Simulation summary

anosovite-type tritantalum pentanitride by r²SCAN, corrected for spin-orbit coupling → formation enthalpy -1.27 eV atom⁻¹ [experiment: formation enthalpy = -849.8 kJ/mol (powder, high-temperature oxide melt drop solution calorimetry)]
NdGaO3 (space group Pnma) by vdW-DF-cx → volume 11.6 Å³ per atom [experiment: volume = 11.44 Å³/atom (diffraction)]
fcc strontium by LAK → effective isotropic shear modulus μ 4.68 GPa, E (polycrystalline average) 12.4 GPa, isotropic Poisson ratio ν 0.331, stiffness matrix element C11 14.9 GPa, stiffness matrix element C12 10.9 GPa, stiffness matrix element C13 10.9 GPa [experiment: shear modulus = 6.03 GPa (α (A1), 298 K), Young's modulus = 15.69 GPa (polycrystal, 298 K), Poisson's ratio = 0.284, C11 = 17 GPa (from measured phonon spectra), C12 = 12.04 GPa (from measured phonon spectra)]
CeRhAs (space group Pnma) by r²SCAN+rVV10 → volume 19.9 Å³ per atom [experiment: volume = 19.92 Å³/atom (diffraction)]
vacancy-ordered double perovskite Rb2TeBr6 (space group Fm-3m) by r²SCAN0 → computed energy gap 3.33 eV [experiment: optical gap = 2.0 eV (300 K, diffuse reflectance)]
cubic calcium difluoride, on the r2SCAN structure by r²SCAN with independent particles and G0W0's gap → high-frequency relative permittivity 2.02 [experiment: electronic permittivity = 2.05 (fluorite, 300 K, FT-IR reflectivity and transmittance with Lorentz fit)]
L21 Mn₂VAl by r2SCAN → formation enthalpy -0.36 eV atom⁻¹
spinel iron thiochromite (space group Fd3̄m) by PBE0 → m_spin(Fe) 3.45 μB, m_spin(Cr) 2.79 μB [experiment: ordered moment = 4.2 μB (for Fe, at 4.2 K, by neutron diffraction, on a powder), ordered moment = 2.9 μB (for Cr, 4.2 K, neutron powder diffraction)]
Ag2CrO4 (space group Pnma) by revPBE+D3 (remark: D3 may have made this false) → unit-cell edge length a 10.057 Å, b 6.933 Å, length of lattice vector c 5.603 Å [experiment: a = 10.065, b = 7.013, c = 5.538 Å (powder X-ray diffraction, on the paper's own axes)]
Re₂C (space group P6₃/mmc) by r²SCANh → formation enthalpy -0.11 eV atom⁻¹
Tl₂TeBr₆ (space group P4/mnc), on the r2SCAN+rVV10 structure by G₀W₀@r²SCAN → computed energy gap 3.27 eV [experiment: optical gap = 2.06 eV (optical)]
CsCl-type ammonium chloride (space group P4̄3m) by vdW-DF2 → effective isotropic shear modulus μ 12.9 GPa, E (polycrystalline average) 32.9 GPa, isotropic Poisson ratio ν 0.276, stiffness matrix element C11 45.0 GPa, stiffness matrix element C12 14.2 GPa, stiffness matrix element C13 14.2 GPa
orthorhombic BeSiN2 (space group Pna21), on the r2SCAN structure by AFQMC, under hydrostatic pressure (remark: in a supercell of 16 atoms, carried to the infinite crystal by the RPA) → bulk modulus K 233 GPa
manganese(II) niobate (MnNb₂O₆) (space group Pbcn) by LDA → unit-cell edge length a 14.052 Å, b 5.628 Å, length of lattice vector c 5.002 Å [experiment: a = 14.424, b = 5.761, c = 5.084 Å (diffraction, on the paper's own axes)]
chromium carbonyl (CrC₆O₆) (space group Pnma) by r²SCAN0 → computed smallest direct gap 5.78 eV
trigonal caesium bismuth bromide by r²SCAN+rVV10 → formation enthalpy -1.42 eV atom⁻¹
magnesium aluminium oxide spinel (space group Fd3̄m) by rVV10 → speed of sound for longitudinal waves 9.50 km/s, transverse acoustic velocity 5.32 km/s, Debye temperature 812 K [experiment: longitudinal speed of sound = 9.94 km/s (spinel), transverse speed of sound = 5.66 km/s (spinel), Debye temperature = 864 K (spinel, single crystal, 298 K, from elastic constants, natural, quenched, cation-disordered)]
corundum-type Ti2O3 (space group R-3c) by revPBE → magnetic moment per atom 0.00 Bohr magnetons per atom
niobium tin carbide MAX phase by RPBE → volume 16.3 Å³ per atom
Ru2Si3 (space group Pbcn) by r²SCANh → computed smallest direct gap 1.10 eV [experiment: band gap = 1.1 eV (300 K)]
orthorhombic dibarium silicate by revPBE → volume 16.9 Å³ per atom [experiment: volume = 15.84 Å³/atom (diffraction)]
rock-salt CaO (space group Fm-3m) by PBE0 → computed energy gap 6.05 eV [experiment: band gap = 6.9 eV (direct, optical)]
double perovskite Cs₂TlAgBr₆ by PBE → unit-cell edge length a 11.307 Å [experiment: a = 11.08 Å]
cubic double perovskite barium zinc tungstate by LDA → computed energy gap 2.91 eV